{"compound": "HgTe", "space_group": "F-43m", "method": "GGA-PBEsol", "cell volume per atom [Å³ per atom]": 34, "measured": "volume = 34.01 Å³/atom (diffraction)"}
{"compound": "silicon diselenide", "space_group": "C2221, no. 20", "method": "SevenNet-l3i5+D3(BJ) (machine-learned potential)", "cell volume per atom [Å³ per atom]": 28, "measured": "SiSe2 (Ibam): volume = 28.25 Å³/atom (diffraction)"}